TmCo2B2C (I4/mmm): theory against experiment

Lattice constant a
- calculated, DFT-PBEsol: 3.46 Å
- expt.: 3.473 Å (polycrystal, 295 K, powder X-ray diffraction)

Lattice constant c
- calculated, DFT-PBEsol: 10.29 Å
- expt.: 10.647 Å (298 K)